Computed values

We ran LDA on FePdPt$_{2}$ in P4/mmm, tetragonal (on the lattice of FePdNi2) and found that its magnetic moment per atom is 0.87 μB per atom.

When Ti$_{2}$NbN$_{3}$ in Immm, orthorhombic (+0.75% biaxial strain in the (001) plane) is calculated with GGA-PBEsol, the density of states within about 0.2 eV of the Fermi energy is 0.410 states/eV per atom, the E$_{strained}$ − E$_{unstrained}$ is 1.645 meV atom⁻¹ and the average in-plane stress (tensile positive) is 4.291 GPa.

In experiments on Si0.5Ge0.5 (alloy, amorphous), the optical gap is 1.45 eV (film, hydrogenated a-Si,Ge:H, about 50 at.% Ge, glow discharge, Tauc plot). We ran r²SCAN on zincblende Si$_{0.5}$Ge$_{0.5}$ and found that its calculated band-gap energy is 0.78 eV.

When MoNi$_{2}$Cu in P-6m2, hexagonal is calculated with WC, the density of states within about 0.2 eV of the Fermi energy is 0.953 states/eV per atom and the mean magnitude of the group velocity on the Fermi surface is 3.377 10⁵ m/s.

When CdHgTe2 in P3m1 (-3% uniaxial strain along [11-20]) is calculated with PET-OMAD-S (machine-learned potential), the volume per atom is 34.1 Å³/atom.

When ordered TlMg$_{0.5}$Zn$_{0.5}$H$_{3}$ in Fm-3m, cubic (+0.8% biaxial strain in the (110) plane) is calculated with GGA-PBEsol, the volume per atom is 12.1 Å³/atom.

In experiments on unstrained SiC (4H, P63mc), the band gap is 3.23 eV (indirect). We ran GW (G₀W₀@PBEsol) on 4H-SiC (+3% biaxial strain in the (0001) plane, other dimensions held) and found that its calculated band-gap energy is 2.85 eV.

We ran PBE+D3(BJ) on In$_{5}$GaTe$_{2}$Se$_{4}$ in P3m1, trigonal (+3.6% biaxial strain in the (0001) plane) and found that its a-axis lattice constant is 4.241 angstrom, its c is 24.27 angstrom, its theoretical density is 5.336 g/cc, its nearest-neighbor distance averaged over all atoms is 2.727 angstrom, its minimum first-shell distance around Ga is 2.629 angstrom and its longest Ga–neighbour distance in the first coordination sphere is 2.648 angstrom.

We ran GGA-PBE on MoCr$_{2}$Si$_{6}$ in C222, orthorhombic (-0.5% biaxial strain in the (001) plane) and found that its volume per atom is 12.4 Å³/atom.

When CuMgS$_{2}$ in P-6m2, hexagonal is calculated with GGA-PBE, the magnetic moment per atom is 0.08 μB per atom.

Experimentally, TaAl3 (I4/mmm) has a formation enthalpy of -95.3 kJ/mol (298 K, Knudsen effusion mass spectrometry). When D022 TaAl3 in I4/mmm is calculated with GGA-PBE, the formation energy per atom is -0.31 eV atom⁻¹.

We ran GGA-PBE on GeSc$_{2}$Se$_{2}$Te$_{2}$ in Imm2, orthorhombic (-1% uniaxial strain along [001]) and found that its E$_{strained}$ − E$_{unstrained}$ is 0.825 meV atom⁻¹ and its uniaxial normal stress (compression negative) is -0.975 GPa.

We ran MACE-MPA-0 (machine-learned potential) on In$_{2}$Ga$_{3}$AlN$_{6}$ in Cm, monoclinic and found that its formation energy per atom is -0.42 eV atom⁻¹.

When rhombohedral CsGeCl3 in R3m (+1.5% biaxial strain in the (0001) plane) is calculated with WC, the E$_{strained}$ − E$_{unstrained}$ is 0.353 meV atom⁻¹ and the average in-plane stress (tensile positive) is 0.356 GPa.

We ran rVV10 on fluorite-type PtAl$_{2}$ in Fm-3m, cubic (-1% biaxial strain in the (001) plane) and found that its density of states within about 0.2 eV of the Fermi energy is 0.393 states/eV per atom and its mean magnitude of the group velocity on the Fermi surface is 9.838 10⁵ m/s.

When ordered K$_{3}$Ta$_{0.5}$Nb$_{0.5}$O$_{8}$ in C2, monoclinic is calculated with GGA-PBE, the volume per atom is 16.0 Å³/atom.

We ran LDA on Nb3Sb in Pm-3n (-2.4% biaxial strain in the (001) plane) (remark: doubtful) and found that its density of states within about 0.2 eV of the Fermi energy is 0.459 states/eV per atom.

When LiSb$_{3}$S$_{8}$ in P2$_{1}$/c, monoclinic (at 3 GPa) is calculated with GGA-PBEsol, the electron effective mass m* is 0.66 m₀.

We ran SevenNet-l3i5 (machine-learned potential) on Cs$_{2}$HgPBr$_{6}$ in P4/mmm, tetragonal and found that its Hill-averaged shear modulus G$_{H}$ is 11.32 GPa, its E$_{Hill}$ is 29.40 GPa, its C$_{11}$ is 52.89 GPa, its C$_{12}$ is 19.44 GPa, its C$_{13}$ is 12.22 GPa and its C$_{33}$ is 33.75 GPa.

As measured, unstrained SiO2 (P42/mnm) has an optical gap of 8.75 eV (single crystal, 290 K, optical absorption threshold). We ran LDA on SiO2 in C2221 (+1% uniaxial strain along [001]) and found that its calculated minimum direct band gap is 6.326 eV.

We ran WC on PdAuSn$_{8}$ in C222, orthorhombic and found that its formation energy per atom is -0.20 eV atom⁻¹.

We ran LDA on TaNbTiSi$_{6}$ in P2, monoclinic (remark: doubtful: it includes the strain energy of another functional's geometry) and found that its formation energy per atom is -0.64 eV atom⁻¹.

When Y2O3 (Ia-3) is measured, the volume is 14.89 Å³/atom (diffraction). We ran MS2 on A-type Y$_{2}$O$_{3}$ and found that its volume per atom is 13.5 Å³/atom.

We ran GGA-PBEsol on Fe$_{2}$PdNi in P4/mmm, tetragonal (-1.5% biaxial strain in the (001) plane) and found that its a-axis lattice constant is 3.561 angstrom, its c is 3.730 angstrom, its theoretical density is 9.719 g/cc, its nearest-neighbor distance averaged over all atoms is 2.518 angstrom, its minimum first-shell distance around Fe is 2.518 angstrom and its longest Fe–neighbour distance in the first coordination sphere is 2.578 angstrom.

We ran PBE+D3(BJ) on ordered AlTe$_{0.5}$Se$_{0.375}$S$_{0.125}$ in P3m1, trigonal and found that its volume per atom is 27.0 Å³/atom.

We ran GGA-PBEsol on Au$_{3}$Sb in Pmm2, orthorhombic and found that its density of states within about 0.2 eV of the Fermi energy is 0.304 states/eV per atom and its mean magnitude of the group velocity on the Fermi surface is 8.470 10⁵ m/s.

When HfTiSe4 in C2/m (-0.75% biaxial strain in the (001) plane) is calculated with PBE+D3(BJ), the volume per atom is 22.2 Å³/atom.

When Nb in Fm-3m is calculated with GGA-PBE (remark: doubtful: the cell is unstable against strain in DFT), the C$_{11}$ is -20.38 GPa, the C$_{12}$ is 257.1 GPa and the C$_{44}$ is -57.64 GPa.

We ran LDA on Sr$_{2}$ZrRuO$_{6}$ in I4/m, tetragonal (-1% biaxial strain in the (001) plane) and found that its density of states within about 0.2 eV of the Fermi energy is 0.313 states/eV per atom, its spin polarization P close to the Fermi level is -64.78 % and its largest atomic spin magnetic moment is 1.382 μ_B.

We ran AM05 on bromargyrite (AgBr) (+1% biaxial strain in the (111) plane, other dimensions held) and found that its lowest zone-centre optic mode frequency (negative when imaginary) is 75.57 1/cm.

When Ga$_{2}$AlBAs$_{4}$ in Pm, monoclinic is calculated with MACE-MPA-0 (machine-learned potential), the incompressibility is 70 GPa.

We ran rigid-ion Morse (force field) on Zr$_{2}$TiSiO$_{8}$ in Cmmm, orthorhombic (-3% uniaxial strain along [100]) and found that its E$_{strained}$ − E$_{unstrained}$ is 10.08 meV atom⁻¹ and its uniaxial normal stress (compression negative) is -9.892 GPa.